| Crystal | Symmetry | System | expt. | Functional | Remark | Result |
|---|---|---|---|---|---|---|
| Ge3 S1 Se3 Sn1 | No. 6 | neutral Sn monovacancy, supercell size: 32 atoms, reference: pure elements | - | LDA | doubtful: it includes the strain energy of another functional's geometry | defect formation energy 2.11 eV |
| L12 Fe3Pt | Pm-3m | - | saturation moment per atom 2.24 μB (Cu3Au type, 0 K, ordered state) | PBE | - | net moment 2.13 μB per atom |
| B1 N1 | No. 187 | neutral N monovacancy (site 1 of 2), supercell of 48 atoms | - | rVV10 | - | net spin moment of the cell 1 μB; largest spin moment on one atom 0.048 μB |
| Ge2 O7 Y2 | No. 12 | Ti on the Y site, 1 in every 6 substituted | - | PBEsol | - | lattice constant a 6.883 Å; lattice constant b 8.955 Å; lattice constant c 4.916 Å; mean distance from the doped site to its 6 nearest neighbours 2.064 Å; change in volume per atom -3.485 % |
| monoclinic ZrO2 | P21/c | - | volume 11.88 Å³/atom (diffraction) | PET-MAD-S 1.6 (machine-learned potential) | - | volume 11.8 Å³ per atom |
| Pt2GeSi | Pmn21 | (100) surface, 7.3 Å film | - | PBEsol | - | density of states within about 0.2 eV of the Fermi level 0.427 states/eV per atom |
| Ag1 Sr1 Zn2 | No. 123 | - | - | SevenNet-l3i5 (machine-learned potential) | - | energy of formation -0.12 eV per atom |
| Dy1 Mn2 Si2 | No. 139 | - | - | MACE-MPA-0 (machine-learned potential) | - | energy of formation -0.67 eV per atom |
| Hf2 Se6 Zr1 | No. 12 | 2D sheet, 1L | - | rev-vdW-DF2 | - | ionization potential 5.66 eV |
| Mn1 Pt1 Te2 | No. 164 | - | - | PBE | - | calculated band gap 0.00 eV |
| Na1 O2 Sb1 | No. 15 | neutral Sb monovacancy, supercell of 32 atoms | - | LAK | - | net spin moment of the cell 1 μB; largest spin moment on one atom 0.086 μB |
| Nb1 S4 W1 | No. 8 | 2D sheet, layer count 2 | - | vdW-DF-cx | - | work function 5.89 eV |
| Hf1 N3 Ti2 | No. 10 | C on the N site (site 2 of 4), C doping level: 8.33% | - | PBE | - | density of states within about 0.4 eV of the Fermi level 0.400 states/eV per atom |
| Ag | Fm-3m | (001) surface, 16.0 Å film | Ag (Fm-3m): mean surface energy 1.14 J/m² (crystal-vapour) | PBE | doubtful: it includes the strain energy of another functional's geometry | surface energy 0.76 J/m² |
| Bi2 Sb2 Se1 Te5 | No. 6 | 2D sheet, layer count 2 | - | r2SCAN+D3(BJ) | doubtful | electron affinity 4.25 eV |
| Hg1 Se3 Sn1 | No. 156 | 2D sheet, layer count 2 | - | LDA | doubtful | work function 6.11 eV |